* alpha-TiNBr (Pmmn): r2SCAN+D4 (remark: or more) electron mass in the heaviest direction 50 mₑ, hole mass in the heaviest direction 50 mₑ
* KCu2TaSe4 (Ama2): r2SCAN+rVV10 density 5.44 g/cm³, energy above competing phases -2 meV/atom, cohesive energy 4.37 eV/atom
* InNaO2 (R-3m, no. 166): hybrid DFT (HSE06) calculated band gap 3.60 eV [measured: band gap = 3.9 eV (powder)]
* BeHgTe2 (I-42d, no. 122): DFT (r2SCAN) (remark: without LO-TO splitting) highest zone-center phonon frequency 446 cm⁻¹
* antiperovskite InLa3N: phonons alone in PBEsol, at 300 K mean free path of electrons at 300 K 6.3 nm
* SnCs2F6 (P-3m1, no. 164): r2SCAN+rVV10 lowest optical vibration at Γ 63 cm⁻¹, highest vibration at Γ, with the longitudinal shift 583 cm⁻¹
* MgCu2SiS4 (Pmn21, no. 31): strained cells' stresses (r2SCAN) longitudinal modulus, as AMSET was given it 122 GPa
* AgMg2InS4 (Pmn21): hybrid DFT (HSE06) calculated least direct gap 2.87 eV
* SnTi2C MAX phase (P63/mmc, no. 194): DFT (PBEsol) rise of the phonon-limited resistivity with temperature at 300 K 0.42 % per K
* TlKSe2 (R-3m, no. 166): DFT (r2SCAN) net magnetic moment 0.00 μB per atom
* ThGe (Fm-3m): r2SCAN+rVV10 net magnetic moment 0.00 μB per atom
* Nb4NiGe (P4/mcc): DFT (r2SCAN) root-mean-square Fermi velocity 2.05 10⁵ m/s
* CdAgLaP2 (P3m1, no. 156), gap: HSE06, wavelength: 589, thickness: 500: r2SCAN with independent particles and HSE06's gap, where absorption reaches 1 per μm (remark: by direct transitions alone, 0.44 eV above the indirect gap) photon energy at which absorption reaches 1 per μm 1.61 eV
* Heusler Pd2HfAl (Fm-3m): PBEsol, quasi-harmonic to first order mean linear thermal expansion at 300 K by PBEsol 12.6 10⁻⁶/K, mean linear thermal expansion from 300 to 1000 K by PBEsol 12.9 10⁻⁶/K, mean Grüneisen parameter at 300 K by PBEsol 2.55 [measured: linear thermal expansion coefficient = 14 10⁻⁶/K (cubic Heusler, 293 to 723 K, high-temperature powder x-ray diffraction)]
* GaBe2CuTe4 (I-42m, no. 121): hybrid DFT (HSE06) net magnetic moment 0.00 μB per atom
* Ta4NiSi (P4/mcc): DFT (r2SCAN) root-mean-square Fermi velocity 2.32 10⁵ m/s